First-principles data

In the lab, unstrained CaWO4 (I41/a) shows a highest zone-centre phonon of 910 cm⁻¹ (spontaneous Raman). When scheelite CaWO$_{4}$ (biaxial ε$_{∥}$ = +0.75%, (001) plane) is calculated with PBEsol (remark: without LO-TO splitting), the highest optical phonon frequency at Γ is 903 1/cm.
When Cd$_{2}$Hg$_{2}$ZnS$_{5}$ (R3m) is calculated with PBEsol (remark: without LO-TO splitting), the highest optical phonon frequency at Γ is 318 1/cm.
We ran PBEsol on Ag$_{2}$Cu$_{3}$Ge (R$\bar{3}$m) (remark: without LO-TO splitting) and found that its highest optical phonon frequency at Γ is 334 1/cm.
When TiRhAu (C2/c) is calculated with PET-OMat-S (machine-learned potential) (remark: without LO-TO splitting), the highest optical phonon frequency at Γ is 223 1/cm.
When MgHgZnSe$_{3}$ (P3m1) (biaxial ε$_{∥}$ = -1%, (11$\bar{2}$0) plane) is calculated with Hartree-Fock (remark: without LO-TO splitting), the highest optical phonon frequency at Γ is 305 1/cm.
When HgZnSeS (Cc) (-2.4% [010] uniaxial strain) is calculated with r2SCAN (remark: without LO-TO splitting), the highest optical phonon frequency at Γ is 308 1/cm.
We ran PBEsol on CrFe$_{4}$ (I4/mmm) (remark: without LO-TO splitting) and found that its highest optical phonon frequency at Γ is 315 1/cm.
When Al$_{2}$PAs (P3m1) (biaxial ε$_{∥}$ = +2.4%, (0001) plane) is calculated with PBEsol (remark: without LO-TO splitting), the highest optical phonon frequency at Γ is 404 1/cm.